Calculated properties

compound & symmetry & method & remark & highest phonon wavenumber at q = 0 (without LO–TO splitting) [cm⁻¹] & experiment \\
\hline
KBeBO$_3$ & #12 & r2SCAN+rVV10 & without LO-TO splitting & 1314 & - \\
TlNbCl$_6$ & #15 & r2SCAN+rVV10 & without LO-TO splitting & 383 & - \\
Sr$_2$H$_3$Br & #164 & r2SCAN & without LO-TO splitting & 1015 & - \\
MgBe$_2$P$_2$ & #164 & r2SCAN+rVV10 & without LO-TO splitting & 531 & - \\
LiBiSn$_2$Te$_4$ & #12 & r2SCAN+rVV10 & without LO-TO splitting & 192 & - \\
BaTa2O3(AsO4)2 & R32 & r2SCAN & without LO-TO splitting & 1009 & - \\
Na$_2$SO$_4$ & #82 & r2SCAN & without LO-TO splitting & 1099 & Na2SO4 (thenardite, Fddd): highest zone-centre phonon = 1154 cm⁻¹ (Raman spectroscopy) \\
MgTlSb & #129 & r2SCAN+rVV10 & without LO-TO splitting & 230 & - \\
NaICl$_4$ & #124 & r2SCAN & without LO-TO splitting & 271 & - \\
TlSc(SO$_4$)$_2$ & #164 & r2SCAN+rVV10 & without LO-TO splitting & 1285 & - \\
Ca$_2$LuAgSe$_4$ & #65 & r2SCAN+rVV10 & without LO-TO splitting & 248 & - \\
ScSCl & Pmmn & r2SCAN+D4 & without LO-TO splitting & 343 & - \\
CaAlSiH & #156 & r2SCAN & without LO-TO splitting & 1312 & - \\
KYTe2 & R-3m & r2SCAN+rVV10 & without LO-TO splitting & 186 & - \\
LaBiSb$_2$O$_8$ & #5 & r2SCAN & without LO-TO splitting & 696 & - \\
CoScO$_3$ & #161 & r2SCAN & without LO-TO splitting & 646 & - \\